DFT results

Formula & Symmetry & Case & Theory & Mean atomic volume [Å³ per atom] & lab value \\
\hline
CMoNNb & P3m1, no. 156 & +1% [1$\bar{1}$00] uniaxial strain & PBEsol & 10.5 & - \\
CoNi$_4$Pd$_2$Pt & P4mm, no. 99 & - & r²SCAN & 12.4 & - \\
Al$_6$MoNb & C2/m, no. 12 & at 8 gigapascals & SevenNet-l3i5 (machine-learned potential) & 14.7 & - \\
YNbO4 & P21/c & +1.2% biaxial strain in the (001) plane & MACE-MPA-0 (machine-learned potential) & 13.8 & unstrained YNbO4 (C2/c): volume = 12.22 Å³/atom (diffraction) \\
CSi$_5$ & P3m1, no. 156 & - & LDA & 16.3 & - \\
C$_5$Ti$_4$W & R$\bar{3}$m, no. 166 & (0001)-plane biaxial strain: -0.75% & GFN1-xTB (tight binding) & 9.4 & - \\
MoSSe & P$\bar{3}$m1, no. 164 & (0001)-plane biaxial strain: -0.8% & PET-OMat-S+D3(BJ) (machine-learned potential) & 18.4 & - \\
AlAsGaSb & R3m, no. 160 & - & PBE & 27.0 & - \\
GeO$_{16}$TiZr$_6$ & C2, no. 5 & (001)-plane biaxial strain: -2.4% & PBE & 11.2 & - \\
AlAsGaP & P3m1, no. 156 & (0001)-plane biaxial strain: -1% & LDA & 20.9 & - \\
NV & P6$_3$/mmc, no. 194 & - & CHGNet 0.3.0 (machine-learned potential) & 8.7 & NV (Fm-3m): volume = 8.82 Å³/atom (293 K, diffraction) \\
Al$_3$As$_4$B & P$\bar{4}$3m, no. 215 & - & PBE & 21.0 & - \\